[SG4] TlHBr2 (I4/mcm): computed smallest direct gap = 2.131 eV
[GLLB-SC] monoclinic Ga2Se3, +1.8% shear strain between [100] and [010]: computed smallest direct gap = 2.229 eV [experiment: unstrained Ga2Se3 (β, Cc): band gap = 1.98 eV (300 K, electrical)]
[B3PW91] FrK2NbO4 (No. 121), +3% shear strain between [110] and [001]: computed smallest direct gap = 5.500 eV
[WC] Tl4CdHgS4 (No. 10): computed smallest direct gap = 0.730 eV
[HSE06] GaB3N2P2, sheet, -1% uniaxial strain in its plane, at right angles to a shortest lattice vector: computed smallest direct gap = 3.141 eV, energy relative to the unstrained cell = 1.237 meV/atom, uniaxial stress, positive in tension = -1.931 N/m
[HSE06+D3] InGaSSe (R3m), -1.6% biaxial strain in the (0001) plane: computed smallest direct gap = 1.935 eV, energy relative to the unstrained cell = 4.937 meV/atom, mean in-plane stress, positive in tension = -1.853 GPa
[HSE12s] CaLiAs (No. 187): computed smallest direct gap = 1.804 eV
[DSH] Sc6WO12 (No. 148), +1.2% biaxial strain in the (0001) plane: computed smallest direct gap = 5.571 eV
[r2SCANh] Hf2Sn3S6Se4 (P3m1), at 1 GPa: computed smallest direct gap = 2.073 eV
[LDA] Sc3Ga2Al3P8 (No. 35), +1.6% biaxial strain in the (001) plane: computed smallest direct gap = 0.812 eV
[SCAN+rVV10] YNaPb2S4 (No. 10), on the lattice of YNaSn2S4: computed smallest direct gap = 1.529 eV
[DD-r2SCANH] ordered Cd0.6Zn0.4Te (No. 119): computed smallest direct gap = 1.952 eV [experiment: Cd0.6Zn0.4Te (alloy, F-43m): band gap = 1.84 eV (film, 4.5 K, exciton photoluminescence plus binding energy)]